DFT results

With DFT (PBE), we obtain for monoclinic AlNbO4 (C2/m) a lattice constant a of 12.26 Å, a lattice constant b of 3.796 Å, a lattice constant c of 6.542 Å, a density of 4.212 g/cm³, a mean distance to the nearest neighbour of 1.876 Å and a β of the conventional cell of 107.8 °. In the lab, it shows a = 12.156, b = 3.735, c = 6.489 Å (X-ray powder diffraction, on the paper's own axes).
With DFT (PBE), we obtain for a 2D sheet of W2SSe3 an electron effective mass of 0.36 electron masses.
With DFT (PBEsol), we obtain for Si2CGe (Cm) (-2.4% biaxial strain in the (010) plane) a lattice constant a of 18.09 Å, a lattice constant b of 3.478 Å, a lattice constant c of 5.851 Å, a density of 4.022 g/cm³, a mean distance to the nearest neighbour of 2.027 Å and a shortest distance from C to its first shell of neighbours of 1.867 Å.
Calculations on HfNiGe2Si2 (F222) with DFT (LDA) yield a formation energy of -0.14 eV per atom.
Calculations on CaZn2O3 (R3) (at 5 GPa) with HSE06@PBE yield a theoretical band gap of 3.30 eV.
Calculations on NaNbO3 (R3m) with PBE0 yield a theoretical smallest direct gap of 5.692 eV. Experiment gives NaNbO3 (Pbcm) a smallest direct gap of 4.45 eV (295 K, spectroscopic ellipsometry).
With DFT (r2SCAN), we obtain for tetragonal WSi2 (I4/mmm) (-1.6% biaxial strain in the (001) plane) a density of states within about 0.2 eV of the Fermi level of 0.074 states/eV per atom.
Calculations on KAlZr2O6 (Amm2) (started as Amm2) with DFT (PBEsol) yield a volume of 18.0 Å³ per atom.
With DFT (PBE), we obtain for Hf2SnO6 (I4/mmm) (at 4 GPa) an electron effective mass of 0.32 electron masses.
Calculations on w-AlN (+1.6% uniaxial strain along [11-20]) with GW (G0W0@LDA) yield a theoretical band gap of 5.72 eV. In experiments on unstrained AlN (wurtzite, P63mc), the band gap is 6.2 eV (300 K, direct).
With HSE06@PBE, we obtain for Al2PAs (R3m) a theoretical smallest direct gap of 2.900 eV.
With revTPSS, we obtain for HFeO2 (P-1) (at 4 GPa) (remark: doubtful) an electron effective mass of 6.10 electron masses.